Computed values

When rhombohedral Al2NP(11-20) surface (No. 160) (8.6-Å-thick slab) is calculated with DFT-PBEsol, the ionization potential (IP) is 5.0 eV.
We ran DFT-PBE on monoclinic Zn2SO(010) surface (No. 8) (15.6-Å-thick slab) and found that its ionization potential (IP) is 6.1 eV.
We ran rSCAN on a (111) film of Mg2Ge (about 11 Å thick, with Ca for the outermost Mg) and found that its ionization potential (IP) is 2.2 eV.
When the (0001) surface of α-Ga2O3 (R-3c) (6.7 Å film) is calculated with DFT-PBEsol, the ionization potential (IP) is 7.2 eV.
When a two-dimensional (2D) nanosheet of triclinic ordered Al0.25In0.75Se (No. 1) (2-layer stack) is calculated with PBE0@PBE (remark: doubtful), the ionization potential (IP) is 6.1 eV.
We ran DFT-PBE on rhombohedral ordered In0.5Ga0.5As0.5Sb0.5(11-20) surface (No. 160) (4.4-Å-thick slab) and found that its ionization potential (IP) is 5.0 eV.
We ran DFT-PBEsol on the (100) surface of Cd5S2Se2Te (I-4m2) (6.5 Å film) and found that its ionization potential (IP) is 5.3 eV.
When a sheet of α-GeSe (Pnma) (3 layers) is calculated with WC, the ionization potential (IP) is 4.6 eV. In experiments on GeSe (orthorhombic (GeS-type, Pnma)), the ionisation energy is 5.47 eV (photoemission).
When a two-dimensional (2D) nanosheet of ordered CrI1.5Br1.5 is calculated with DFT-HSE06 (remark: doubtful), the ionization potential (IP) is 7.0 eV.
When the (010) surface of CdSbS2Br (C2/m) (7.8 Å film) is calculated with r2SCAN+D3(BJ), the ionization potential (IP) is 6.3 eV.
When the (100) surface of SnGeO4 (Cmmm) (9.7 Å film) is calculated with DFT-PBEsol, the ionization potential (IP) is 7.8 eV.
When monoclinic LiAgF4(001) surface (No. 14) (12.1-Å-thick slab) is calculated with HSE06@PBE, the ionization potential (IP) is 10.2 eV.
When a (001) thin film of tantalum(V) nitride (approximately 10 Å thick) is calculated with HSE06@PBE, the ionization potential (IP) is 5.4 eV.
When rock-salt sodium fluoride(001) surface (6.9-Å-thick slab) is calculated with HSE06@PBE, the ionization potential (IP) is 8.6 eV.
When rhombohedral ordered GaAs0.4Sb0.6(11-20) surface (No. 160) (6.4-Å-thick slab) is calculated with DFT-PBEsol, the ionization potential (IP) is 4.7 eV.
When orthorhombic silver sulfide(010) surface (No. 63) (7.4-Å-thick slab) is calculated with DFT-PBE, the ionization potential (IP) is 5.6 eV.
We ran DFT-PBE on the (001) surface of AlN (Fm-3m) (6.1 Å film) and found that its ionization potential (IP) is 4.9 eV. In experiments on AlN (P63mc), the ionisation energy is 9.5 eV (air-exposed epitaxial film, unchanged after sputter and anneal, synchrotron ARUPS).
When a (10-10) thin film of silica (thickness ~7 Å, S replacing the outermost O atoms) is calculated with r2SCAN+D3(BJ), the ionization potential (IP) is 6.9 eV.
When trigonal HgZn2Te3(11-20) surface (No. 156) (8.8-Å-thick slab) is calculated with HSE06@PBE, the ionization potential (IP) is 5.5 eV.
When monoclinic ordered In0.75Al0.25P(010) surface (No. 8) (6.2-Å-thick slab) is calculated with revPBE, the ionization potential (IP) is 5.2 eV.
We ran LAK on a two-dimensional (2D) nanosheet of bismuth sulfide and found that its ionization potential (IP) is 6.8 eV.
When orthorhombic ordered In0.5Ga0.5P(100) surface (No. 31) (8.0-Å-thick slab) is calculated with DFT-PBEsol, the ionization potential (IP) is 5.3 eV.
We ran PBE+D3(BJ) on a sheet of ZrAsBr (P3m1) (2 layers) (remark: doubtful) and found that its ionization potential (IP) is 6.0 eV.
When a two-dimensional (2D) nanosheet of monoclinic germanium phosphide (No. 12) (3-layer stack) is calculated with HSE06@PBE, the ionization potential (IP) is 4.9 eV.
When monoclinic Al2Ge2O7(001) surface (No. 15) (13.7-Å-thick slab) is calculated with DFT-PBE, the ionization potential (IP) is 7.9 eV.
When wurtzite aluminum arsenide(11-20) surface (12.0-Å-thick slab) is calculated with DFT-PBEsol, the ionization potential (IP) is 5.4 eV. In the lab, AlAs (F-43m) shows an ionisation energy of 6 eV.
We ran BLYP on monoclinic CoNbO4(100) surface (No. 12) (17.3-Å-thick slab) (remark: doubtful: the cells may differ in a second way, such as a distortion that only some of them made, so their differences needn't come from the stated change) and found that its ionization potential (IP) is 7.5 eV.
When orthorhombic MgNiF4(100) surface (No. 65) (13.2-Å-thick slab) is calculated with DFT-PBE, the ionization potential (IP) is 7.0 eV.
When the (010) surface of LiPbOI (C2/m) (6.1 Å film) is calculated with HSE06@PBE, the ionization potential (IP) is 6.3 eV.
We ran PBEsol+D3(BJ) on the (11-20) surface of Mg2SSe (R3m) (6.2 Å film) and found that its ionization potential (IP) is 5.8 eV.
We ran DFT-PBE on the (0001) surface of GdCl3 (P63/m) (8.1 Å film) and found that its ionization potential (IP) is 7.2 eV.
We ran DFT-PBEsol on the (100) surface of Al3N2As (Imm2) (4.9 Å film) and found that its ionization potential (IP) is 5.1 eV.